First-principles data

| formula | symmetry | system | theory | mean atomic volume [Å^3/atom] | experiment |
|---|---|---|---|---|---|
| Ca2SiO4 | Fddd | - | HSE06 | 13.2 | Ca2SiO4 (P21/c): volume 12.33 Å³/atom (diffraction) |
| cubic CdAuSn | F4̄3m | - | PBEsol | 23.0 | - |
| beta-hafnium molybdate | - | (001) biaxial strain, ε = -1% | r2SCAN+rVV10 | 12.6 | - |
| trigonal NaInSnF₆ | P312 | (0001) biaxial strain, ε = +0.5% | SevenNet-0 (machine-learned potential) | 18.9 | - |